First-principles data

When trigonal Cd<sub>2</sub>SSe (space group P3m1, No. 156) is calculated with PBE+D4 (remark: without LO-TO splitting), the ω<sub>max</sub>(Γ) is 261 cm-1.

When tetragonal InGa<sub>2</sub>NSb<sub>2</sub> (space group I-4m2, No. 119) is calculated with PET-MAD-S 1.6 (machine-learned potential) (remark: without LO-TO splitting), the ω<sub>max</sub>(Γ) is 391 cm-1.

When CdZnSeTe (space group R3m) (+0.5% uniaxial strain along [1-100]) is calculated with Stillinger-Weber (force field) (remark: without LO-TO splitting), the ω<sub>max</sub>(Γ) is 297 cm-1.

When zinc-blende GaP (space group F-43m) (+2.4% biaxial strain in the (001) plane, other dimensions held) is calculated with GFN1-xTB (tight binding) (remark: without LO-TO splitting), the ω<sub>max</sub>(Γ) is 278 cm-1. Experiment gives unstrained GaP (F-43m) a highest zone-centre phonon of 364.8 cm⁻¹ (far-infrared ellipsometry).

When cubic K<sub>2</sub>VAsO<sub>6</sub> (space group Fm-3m, No. 225) (pressure: 9 GPa) is calculated with PBE (remark: without LO-TO splitting), the ω<sub>max</sub>(Γ) is 812 cm-1.

We ran MACE-MPA-0 (machine-learned potential) on Mg₂AsBr (space group R-3m, #166) (remark: without LO-TO splitting) and found that its ω<sub>max</sub>(Γ) is 261 cm-1.

We ran LDA on hexagonal SbI<sub>3</sub> (space group P6<sub>3</sub>, No. 173) (remark: doubtful; without LO-TO splitting) and found that its ω<sub>max</sub>(Γ) is 139 cm-1. As measured, SbI3 (R-3) has a highest zone-centre phonon of 177 cm⁻¹ (powder, Au mode, dispersed in Nujol, infrared absorption).

When cubic SrTiO<sub>3</sub> (space group Pm-3m, No. 221) (pressure: 4.5 GPa) is calculated with PBEsol (remark: without LO-TO splitting), the ω<sub>max</sub>(Γ) is 560 cm-1. Experimentally, SrTiO3 (cubic perovskite, Pm-3m) at ambient pressure has a highest zone-centre phonon of 546.1 cm⁻¹ (single crystal, 300 K, FTIR reflectivity).

We ran GFN1-xTB (tight binding) on hexagonal diamond Sn (space group P6<sub>3</sub>/mmc, No. 194) (remark: without LO-TO splitting) and found that its ω<sub>max</sub>(Γ) is 224 cm-1. In experiments on Sn (beta-Sn, body-centred tetragonal, I41/amd), the highest zone-centre phonon is 125.1 cm⁻¹ (300 K, Raman scattering).

We ran SevenNet-l3i5 (machine-learned potential) on orthorhombic MnFe<sub>7</sub> (space group Cmmm, No. 65) (remark: without LO-TO splitting) and found that its ω<sub>max</sub>(Γ) is 279 cm-1.

When YInB2N4 (space group Cm) is calculated with PBE (remark: without LO-TO splitting), the ω<sub>max</sub>(Γ) is 1243 cm-1.

When rhombohedral GaAlPSb (space group R3m, No. 160) (under biaxial strain of +3% in the (10-10) plane, other dimensions fixed) is calculated with PBEsol (remark: without LO-TO splitting), the ω<sub>max</sub>(Γ) is 356 cm-1.

We ran PW91 on a two-dimensional crystal of GeSe (remark: without LO-TO splitting) and found that its ω<sub>max</sub>(Γ) is 226 cm-1.

We ran PBEsol on AlN (space group F-43m) (remark: without LO-TO splitting) and found that its ω<sub>max</sub>(Γ) is 657 cm-1. In the lab, AlN (F-43m) shows a highest zone-centre phonon of 646 cm⁻¹ (film, infrared spectroscopic ellipsometry).

When a two-dimensional crystal of PbO (isotropic in-plane strain of -0.5%) is calculated with MACE-MPA-0 (machine-learned potential) (remark: without LO-TO splitting), the ω<sub>max</sub>(Γ) is 419 cm-1.

When tetragonal Ca<sub>2</sub>TiRuO<sub>6</sub> (space group P4/mmm, No. 123) is calculated with LDA (remark: without LO-TO splitting), the ω<sub>max</sub>(Γ) is 857 cm-1.

We ran PBE on monoclinic Al<sub>3</sub>GaO<sub>6</sub> (space group Cm, No. 8) (remark: without LO-TO splitting) and found that its ω<sub>max</sub>(Γ) is 781 cm-1.

When rhombohedral Sc<sub>3</sub>YAlN<sub>5</sub> (space group R3m, No. 160) is calculated with PBE (remark: without LO-TO splitting), the ω<sub>max</sub>(Γ) is 652 cm-1.

We ran PET-MAD-S 1.6 (machine-learned potential) on Ga2AlSb3 (space group P3m1) (+2% biaxial strain in the (10-10) plane, other dimensions held) (remark: without LO-TO splitting) and found that its ω<sub>max</sub>(Γ) is 314 cm-1.

We ran LDA on trigonal CdHgS<sub>2</sub> (space group P3m1, No. 156) (under biaxial strain of +1.5% in the (0001) plane, other dimensions fixed) (remark: without LO-TO splitting) and found that its ω<sub>max</sub>(Γ) is 296 cm-1.

We ran PBEsol on SiGe (space group Pmna) (remark: without LO-TO splitting) and found that its ω<sub>max</sub>(Γ) is 488 cm-1. Measurements on Si0.5Ge0.5 (diamond-type random alloy, Fd-3m) find a highest zone-centre phonon of 490 cm⁻¹ (film, 300 K, Raman scattering).

We ran PET-OMAD-S (machine-learned potential) on YScInN3 (space group P3m1) (remark: without LO-TO splitting) and found that its ω<sub>max</sub>(Γ) is 599 cm-1.

We ran PET-OMAD-S (machine-learned potential) on tetragonal VTiCN (space group P4/mmm, No. 123) (remark: without LO-TO splitting) and found that its ω<sub>max</sub>(Γ) is 644 cm-1.

We ran LDA on Al3P2As (space group P3m1) (remark: without LO-TO splitting) and found that its ω<sub>max</sub>(Γ) is 439 cm-1.